DFT results

[vdW-DF2] In₅RhCe in P4/mmm, no. 123: net spin moment = 0.16 μ_B/atom
[r2SCAN+D3] spinel CoCr2O4 in Fd-3m (remark: D3 may have made this false): net spin moment = 0.43 μ_B/atom; vs experiment: saturation moment per atom 0.0257 μB (spinel)
[B3LYP] terbium iron garnet (Tb₃Fe₅O₁₂) (remark: 4f moments left out): net spin moment = 0.25 μ_B/atom; vs experiment: saturation moment per atom 0.91 μB (garnet)
[BEEF-vdW] tetragonal gadolinium dicarbide (remark: in its own antiferromagnetic order): net spin moment = 0.00 μ_B/atom
[HSEsol] double perovskite EuBa₂SbO₆: net spin moment = 0.60 μ_B/atom
[LAK] CsCl-type IrLu (remark: in its own antiferromagnetic order): net spin moment = 0.00 μ_B/atom
[HSE06+D3] CrP4 in C2/c (remark: in its own antiferromagnetic order): net spin moment = 0.00 μ_B/atom
[LAK] PtCe in Cmcm, no. 63: net spin moment = 0.71 μ_B/atom
[BEEF-vdW] nickel sulfate (NiSO₄) in Cmcm, no. 63 (remark: in its own antiferromagnetic order): net spin moment = 0.00 μ_B/atom
[MS2] Ca3Cr2Si3O12 in Ia-3d (remark: in its own antiferromagnetic order): net spin moment = 0.00 μ_B/atom
[LAK] EuK₂GeSe₅ in P2₁/c, no. 14: net spin moment = 0.78 μ_B/atom
[GGA-PBEsol] diiron phosphide (Fe₂P) in P6̄2m, no. 189 (remark: in its own antiferromagnetic order): net spin moment = 0.00 μ_B/atom; vs experiment: saturation moment per atom 0.9567 μB (hexagonal Fe2P type, magnetisation)